Computed values

According to MACE-MPA-0 (machine-learned potential), GaAlNi2Ir2Ca4 in C2 has a formation energy from the elements of -0.51 eV per atom. According to r²SCAN, TiAl5TaMn2 in Cm has a formation energy from the elements of -0.15 eV per atom. At the rVV10 level, Sn3Ag2Au4 in C2/m (remark: doubtful: it includes the strain energy of another functional's geometry) shows a formation energy from the elements of 0.00 eV per atom. At the WC level, GaAu3Sr in I4mm shows a formation energy from the elements of -0.51 eV per atom. According to r²SCAN, Fe2Sr3O5 in Cmmm has a formation energy from the elements of -2.33 eV per atom. According to MS-PBEl, Y3Rh2Pt in P4/mmm has a formation energy from the elements of -0.95 eV per atom. At the MACE-MPA-0 (machine-learned potential) level, Ta5Nb3N8 in Amm2 shows a formation energy from the elements of -1.10 eV per atom. At the HSE06 level, CaSrO4 in C2 shows a formation energy from the elements of -1.99 eV per atom. According to LDA, Ba2Si3O8 in C2/m (remark: doubtful: it includes the strain energy of another functional's geometry) has a formation energy from the elements of -3.11 eV per atom. Experiment gives Ba2Si3O8 (P21/c) a formation enthalpy of -4194 kJ/mol, or -3.344 eV/atom (298 K, calorimetry). According to WC, Pb5SnS3Te3 in P3m1 has a formation energy from the elements of -0.43 eV per atom. According to BEEF-vdW, MgZnSe2 in P4/mmm has a formation energy from the elements of -0.82 eV per atom. According to MACE-MPA-0 (machine-learned potential), CNAS (Ca3Al3Si2NbO14) has a formation energy from the elements of -3.15 eV per atom. At the r²SCAN level, SnCa4GeSe6 in C2/m shows a formation energy from the elements of -1.61 eV per atom. At the rev-vdW-DF2 level, W3TaS5Se3 in Cm shows a formation energy from the elements of -0.87 eV per atom. According to r²SCAN, CdZn2Mg2Se4Te in Cm (ordered Cm structure with 47% unlike-atom pairs) has a formation energy from the elements of -0.96 eV per atom. At the SevenNet-l3i5 (machine-learned potential) level, Pd2ZrSi3 in I4/mmm shows a formation energy from the elements of -0.59 eV per atom.